Simulation summary

According to r²SCAN, monoclinic K2Mg2SbP (P2_1/m, monoclinic) (2 + 2 superlattice) has a computed band gap of 1.73 eV.
At the PET-OMat-S (machine-learned potential) level, rhombohedral Ba2AgAs (R3m, rhombohedral) shows a wavenumber of the lowest-lying optical phonon at the Brillouin zone centre (negative if imaginary) of 47.63 cm⁻¹.
At the SOGGA level, triclinic ZnInGaTe2S2 (P1, triclinic) shows a cell volume per atom of 25.9 Å3/atom.
According to r2SCAN-L, Tl2S (P-3m1) (on the lattice of Tl2Se) has a computed band gap of 0.56 eV. As measured, unstrained Tl2S (R-3) has a band gap of 1.0 eV (approximate).
At the TASK level, rhombohedral ZrSeH2 (R3m, rhombohedral) shows a computed Eg^dir of 1.078 eV.
At the r²SCAN level, AlAs (-0.5% biaxial strain in the (111) plane) shows a cell volume per atom of 22.7 Å3/atom. In experiments on unstrained AlAs (F-43m), the volume is 22.67 Å³/atom (diffraction).
At the HSE level, Ti2TaAl3 (Pmmm) shows a K0 of 136 GPa.
At the LDA level, orthorhombic RbSc2Cl7 (Cmmm, orthorhombic) (-3% biaxial strain in the (001) plane) shows an energy difference ΔE with respect to the unstrained lattice of 18.05 meV per atom and an average in-plane stress (σxx + σyy)/2 (tensile > 0) of -4.218 GPa.
According to r2SCAN+D3(BJ)-ATM, orthorhombic LaYO3 (Pnma) (+2.4% biaxial strain in the (001) plane) has an average high-frequency dielectric constant of 4.231 and a long-wavelength refractive index n∞ averaged over polarisation directions of 2.057.
According to GGA-PBEsol, InS (Pnnm) (-3% biaxial strain in the (010) plane) (remark: doubtful: it relaxed to a cell whose proportions differ from the given one's by over 8%) has a static dielectric constant of 22.2.
According to SevenNet-l3i5 (machine-learned potential), monoclinic RbK2TlCl4 (P2/m, monoclinic) has a K0 of 16 GPa.
According to LDA, orthorhombic TiNbN2 (Pmm2, orthorhombic) (remark: doubtful: it includes the strain energy of another functional's geometry) has a formation energy per atom of -1.92 eV/atom.
At the GGA-PBEsol level, anti-CdI2-type Ti2O (+2% uniaxial strain along [1-100]) shows a cell volume per atom of 12.0 Å3/atom.
At the PET-MAD-S 1.6 (machine-learned potential) level, orthorhombic Si6C3SnGe2 (Fmm2, orthorhombic) shows a G_VRH of 61.24 GPa, an E_VRH of 154.3 GPa, a maximum phonon frequency at Γ (simulation cell) of 712.6 cm⁻¹, an energy of mixing ΔE_mix (reference states: Si2CSn and Si2CGe, both in space group Fmm2) of 1.877 meV per atom, an isotropic Poisson ratio (VRH) of 0.259 and an estimated Vickers hardness (empirical correlation) of 9.248 GPa.
According to MS-B86bl, tetragonal AgGa2Ge (P4/mmm, tetragonal) (on the lattice of MgGa2Ge) (remark: doubtful) has a ⟨vF⟩ of 11.32 10⁵ m/s.
At the r²SCAN level, ZrTa2Hf3 (P4/mmm) shows a ρ_calc of 13.11 g/cm³, a ⟨dNN⟩ of 2.973 Å, a lattice parameter a of 3.427 Å, a c-axis length of 10.66 Å and a Hf-site bond distance averaged over the first neighbor shell of 3.166 Å.